DFT results

At the rev-vdW-DF2 level, Ge4S3Cl2 [P-3m1] shows a volume of 21.7 Å³ per atom.
At the r2SCAN+rVV10 level, UNpSe5 [P42mc] shows a volume of 23.1 Å³ per atom.
At the DFT-r2SCAN level, Bi3Mn4As [No. 187] shows a volume of 22.7 Å³ per atom.
According to DFT-r2SCAN, α-Al4SiC4 has a volume of 11.2 Å³ per atom. In the lab, it shows a volume of 11.20 Å³/atom (298 K, diffraction).
At the DFT-r2SCAN level, CoRbBr3 [No. 194] shows a volume of 29.8 Å³ per atom.
According to vdW-DF3-opt2, Er2CsCl7 [No. 5] has a volume of 29.4 Å³ per atom.
According to DFT-r2SCAN, PtLi2O2 [No. 12] has a volume of 10.6 Å³ per atom.
According to DFT-r2SCAN, GaBe2AsTe2 [No. 156] has a volume of 22.7 Å³ per atom.
According to DFT-PBE, TmPdZn [P-62m] has a volume of 19.3 Å³ per atom.
According to DFT-PBE, Co4MnSc [No. 216] has a volume of 13.0 Å³ per atom.
At the DFT-PBE level, Ga3Co4Mn [No. 229] shows a volume of 11.8 Å³ per atom.
According to DFT-r2SCAN, Ca3Ag2 [R-3] has a volume of 29.4 Å³ per atom.
At the DFT-r2SCAN level, Pd2MgSc [No. 225] shows a volume of 16.9 Å³ per atom.
According to DFT-r2SCAN, Re2W2Na2O13 [No. 139] has a volume of 12.3 Å³ per atom.
At the DFT-r2SCAN level, SnCoZr [No. 189] (NSP calculation) shows a volume of 17.4 Å³ per atom. In the lab, SnCoZr (P-62m) shows a volume of 17.48 Å³/atom (diffraction).
According to r2SCAN+rVV10, Ni2KO3 [No. 166] has a volume of 13.8 Å³ per atom.
At the DFT-r2SCAN level, RuBe3 [Fm-3m] shows a volume of 9.4 Å³ per atom.
At the DFT-r2SCAN level, CuCoLiSi [No. 216] shows a volume of 11.0 Å³ per atom.
At the DFT-HSE06 level, MoTaSr2O6 [No. 87] shows a volume of 13.0 Å³ per atom.
According to r2SCAN+rVV10, UNSe [P4/nmm] has a volume of 17.1 Å³ per atom.
According to r2SCAN+D4, Ge5Sb2Te5 [No. 8] has a volume of 28.4 Å³ per atom.
At the r2SCAN+U level, Cs3FeF5 [P4/mmm] shows a volume of 21.2 Å³ per atom.
At the r2SCAN+U level, Ca3CoO5 [P4/ncc] shows a volume of 13.6 Å³ per atom.
At the r2SCAN+rVV10 level, AgLuS2 [No. 109] shows a volume of 20.7 Å³ per atom.